| crystal | symmetry | method | remark | result | measured |
|---|---|---|---|---|---|
| Ba2La2NiW2O12 | R-3m | hybrid DFT (HSE06) | - | maximum absolute local magnetic moment on Ni (atomic-sphere integration) 1.71 μB | Ba2La2NiW2O12 (R-3): ordered moment = 1.94 μB (for Ni, 1.7 K, neutron powder diffraction) |
| Cs2TeS | Pnma | r²SCAN+rVV10 | - | formation energy relative to the convex hull 0.0 meV atom⁻¹; cohesive energy (E_coh) 2.92 eV per atom; ρ 4.39 g cm⁻³; formation enthalpy with spin-orbit coupling -1.133 eV per atom | - |
| TaNbVMo | Imm2 | DFT (r2SCAN) | - | spectral width of the hyperbolic regime 0.00 eV; interband ε_2 averaged over 800–2500 nm 50 | - |
| CaRh3B2 | P6/mmm | DFT (r2SCAN) | - | interband contribution to ε_2 at 0.5 eV 26; interband contribution to ε_2 at 0.75 eV 25; interband contribution to ε_2 at 1 eV 26; interband contribution to ε_2 at 1.25 eV 23; interband contribution to ε_2 at 1.5 eV 18; interband contribution to ε_2 at 2 eV 17 | - |
| Ca2La2In2N | I41/amd | DFT (r2SCAN) | - | interband contribution to ε_2 at 3 eV 9.6; interband contribution to ε_2 at 5 eV 5.0 | - |
| CuClF10 | P21/c | r²SCAN+rVV10 | - | elastic stiffness constant C44 8.0 GPa; elastic stiffness constant C55 5.8 GPa; elastic stiffness constant C66 8.6 GPa; elastic stiffness constant C15 -1.3 GPa; elastic stiffness constant C25 2.8 GPa; elastic stiffness constant C35 -0.8 GPa | - |
| CuCoAs2O7 | P1 | r²SCAN+U | - | total magnetic moment per atom 0.00 Bohr magnetons per atom | - |
| FrAt2 | C2/m | r²SCAN+rVV10 | - | volume 61.2 A^3/atom | - |
| La3Cu3Al8 | Immm | DFT (r2SCAN) | - | elastic stiffness constant C44 48.0 GPa; elastic stiffness constant C55 62.4 GPa; elastic stiffness constant C66 60.0 GPa | - |
| scheelite GdTaO4 | - | DFT (r2SCAN) | elastically unstable | ρ 8.72 g cm⁻³ | - |
| Ca2Mg2Al15 | R-3m | DFT (r2SCAN) | - | unscreened free-electron (Drude) plasma energy 5.47 eV; lowest principal unscreened plasma frequency 5.17 eV; energy of the lowest-lying plasmon 14.09 eV; LSPR quality factor −ε′/ε″ (λ = 633 nm) 0.93; solar-weighted absorptance of an optically thick sample 19 %; daylight transmittance of a 10 nm film 11 % | - |
| Ba2CaSe3 | Fddd | r²SCAN+rVV10 | - | ΔE_f -2.33 eV per atom | - |
| Ba3Mn2HfO9 | P6_3/mmc | r²SCAN+U | - | largest magnetic moment from the spin density integrated over an atomic sphere 2.59 μB; min E(other magnetic orders) − min E(altermagnetic orders) -8.6 meV per magnetic atom | - |
| Mg5Ag6 | Immm | DFT (r2SCAN) | - | number of 4d electrons per silver atom in filled states 9.9; occupied Ag 4d band center relative to the Fermi level -5.19 eV | - |
| C24H26N4S2 | P-1 | r²SCAN+rVV10 | - | number of 2p electrons per carbon atom in filled states 2.9; normalized first moment of the occupied C 2p projected density of states about the VBM -5.01 eV; number of 1s electrons per hydrogen atom in filled states 0.7; normalized first moment of the occupied H 1s projected density of states about the VBM -5.26 eV; number of 2p electrons per nitrogen atom in filled states 3.6; normalized first moment of the occupied N 2p projected density of states about the VBM -3.72 eV | - |
| CaNiF4 | C2/c | r²SCAN+U | - | total magnetic moment per atom 0.00 Bohr magnetons per atom | - |
| Sr5CaZn4 | P4/mmm | DFT (r2SCAN) | - | small-sphere absorption in water over the 400–700 nm range 47 μm²/μm³; small-sphere absorption in water over the 700–1350 nm range 6.0 μm²/μm³ | - |
| Mg3Rh3Zn2B | P-62m | DFT (r2SCAN) | - | small-sphere absorption in water over the 400–700 nm range 12 μm²/μm³; small-sphere absorption in water over the 700–1350 nm range 5.4 μm²/μm³ | - |
| C10H9N3O4 | P-1 | r²SCAN+rVV10 | - | density of states effective mass for electrons 8.7 m0; effective DOS N_c (T = 300 K) 6.4e+20 per cm³; ΔE to next CB 0.23 eV; effective mass of holes 17 m0; hole density-of-states effective mass 13 m0; N_v at 300 K 1.1e+21 per cm³ | - |
| Te | Pnnm | r²SCAN+rVV10 | - | volume 33.1 A^3/atom | Te (P3121): volume = 33.94 Å³/atom (diffraction) |
| Ba3Al2ZrO8 | P-3m1 | DFT (r2SCAN) | - | mean atoms-in-molecules (AIM) basin volume for Ba 23.4 Å^3; mean atoms-in-molecules (AIM) basin volume for Al 3.5 Å^3; mean atoms-in-molecules (AIM) basin volume for Zr 9.9 Å^3; mean atoms-in-molecules (AIM) basin volume for O 15.8 Å^3 | - |
| MgPdZn | Cmcm | DFT (r2SCAN) | - | calculated band-gap energy 0.00 eV | - |
| Sc4Ni2PdAu | R-3m | DFT (r2SCAN) | - | N(E_F) 0.62 per eV per atom | - |
| EuTiSbO6 | P312 | DFT (r2SCAN) | - | mean atoms-in-molecules (AIM) charge on Eu 2.23 e; mean atoms-in-molecules (AIM) charge on Ti 2.36 e; mean atoms-in-molecules (AIM) charge on Sb 3.07 e; mean atoms-in-molecules (AIM) charge on O -1.28 e | - |
| BaAgCu2Cl6 | P-1 | r²SCAN+rVV10 | - | total magnetic moment per atom 0.10 Bohr magnetons per atom | - |
| CrVO2Cl2 | Pmm2 | r²SCAN+U+rVV10 shifted to the HSE06 gap | - | direct absorption onset at α = 1 μm⁻¹ 3.21 eV; calculated energy difference ΔE (absorption onset minus band gap) 0.20 eV; direct absorption onset at α = 10 μm⁻¹ 3.96 eV; absorption coefficient at 589 nm from direct transitions 0.00 per μm; ideal solar conversion efficiency of a 0.5 micron thick PV cell without phonon-assisted absorption 1.9 % | - |
| Ca2LaCBi | P4/mmm | r²SCAN+rVV10 | - | mean atoms-in-molecules (AIM) basin volume for Ca 15.0 Å^3; mean atoms-in-molecules (AIM) basin volume for La 24.6 Å^3; mean atoms-in-molecules (AIM) basin volume for C 22.3 Å^3; mean atoms-in-molecules (AIM) basin volume for Bi 53.5 Å^3 | - |
| ScNi3Ga2 | P6/mmm | DFT (r2SCAN) | - | shear modulus of elasticity 87.0 GPa; modulus of elasticity 219 GPa; Poisson ratio 0.26; ρ 7.22 g cm⁻³; bulk modulus under hydrostatic loading 149 GPa; universal anisotropic index 0.05 | - |
| LaMgFeAl2 | P4/mmm | DFT (r2SCAN) | - | small-sphere absorption in water over the 400–700 nm range 14 μm²/μm³; small-sphere absorption in water over the 700–1350 nm range 5.6 μm²/μm³ | - |
| Tl2SrCr2O8 | R-3m | DFT (r2SCAN) | - | density of states effective mass for electrons 12 m0; effective DOS N_c (T = 300 K) 1e+21 per cm³; ΔE to next CB 0.00 eV; effective mass of holes 1.7 m0; hole density-of-states effective mass 3.3 m0; N_v at 300 K 1.5e+20 per cm³ | - |
| TaCrFe4 | P-3m1 | DFT (r2SCAN) | - | mean atoms-in-molecules (AIM) charge on Ta 0.85 e; mean atoms-in-molecules (AIM) charge on Cr 0.61 e; mean atoms-in-molecules (AIM) charge on Fe -0.37 e | - |
| Pd5Cu2Ag | I4/mmm | DFT (r2SCAN) | - | number of 4d electrons per palladium atom in filled states 9.4; occupied Pd 4d band center relative to the Fermi level -2.49 eV; number of 3d electrons per copper atom in filled states 9.8; occupied Cu 3d band center relative to the Fermi level -2.06 eV; number of 4d electrons per silver atom in filled states 9.8; occupied Ag 4d band center relative to the Fermi level -4.48 eV | - |